DFT results

CaZnOTe (P63mc)
functional: evGW0@r2SCAN
calculated smallest valence-to-conduction band gap at the same k-point: 2.968 eV

Sc2S3 (scandium sulfide) (R-3c), under biaxial strain of +0.8% in the (11-20) plane
functional: HSE06
calculated smallest valence-to-conduction band gap at the same k-point: 2.816 eV
experiment: unstrained Sc2S3 (Fddd): band gap = 2.8 eV

Cu3N (copper nitride) (Pm-3m), under biaxial strain of +2.25% in the (001) plane
functional: HSE06
calculated smallest valence-to-conduction band gap at the same k-point: 1.766 eV
elastic strain energy: 10.91 meV per atom
mean in-plane stress (negative in compression): 5.292 GPa
experiment: Cu3N (Pm-3m): smallest direct gap = 2.21 eV (film, deposited in pure N2 at 3.5 Pa, Tauc plot)

Ba2BiSbO6 (R-3)
functional: HISS
calculated smallest valence-to-conduction band gap at the same k-point: 4.784 eV

TlS3Cl (R3m)
functional: HSE06
calculated smallest valence-to-conduction band gap at the same k-point: 2.937 eV

RbScPH (P63mc)
functional: M05-2X
calculated smallest valence-to-conduction band gap at the same k-point: 4.957 eV

GaCaGeH (P3m1), keeping the CaAlGeH lattice
functional: HSE06
calculated smallest valence-to-conduction band gap at the same k-point: 1.495 eV

LaYV2O8 (I-4), -2% biaxial strain in the (100) plane
functional: HISS
calculated smallest valence-to-conduction band gap at the same k-point: 5.180 eV

SbNS2F6 (C2/m), under an applied pressure of 1 GPa
functional: DD-PBE0
calculated smallest valence-to-conduction band gap at the same k-point: 4.983 eV

Ca2AgO6I (R3), +4.5% uniaxial strain along [1-100], other dimensions held
functional: GW (G₀W₀@HSE06)
calculated smallest valence-to-conduction band gap at the same k-point: 4.044 eV

ordered In0.8Ga0.2As (I-4), keeping the In4GaP5 lattice
functional: HSE06
calculated smallest valence-to-conduction band gap at the same k-point: 1.206 eV
experiment: In0.8Ga0.2As (alloy, zinc blende, F-43m): band gap = 0.52 eV (film, 300 K, photoluminescence)

ordered Hf0.5Ti1.5SiC3 (P3m1)
functional: DD-PBE0
calculated smallest valence-to-conduction band gap at the same k-point: 1.236 eV

Li5TaO5 (C2/m)
functional: vdW-DF2
calculated smallest valence-to-conduction band gap at the same k-point: 3.784 eV

P2S3 (Pnma)
functional: HSE12
calculated smallest valence-to-conduction band gap at the same k-point: 1.824 eV

AlGa5P2As4 (R3), +2.4% axial strain in the [1-100] direction
functional: DD-r2SCANH
calculated smallest valence-to-conduction band gap at the same k-point: 1.538 eV

GaIn5As3PSb2 (P1), under biaxial strain of +1.2% in the (010) plane
functional: HSE06
calculated smallest valence-to-conduction band gap at the same k-point: 0.186 eV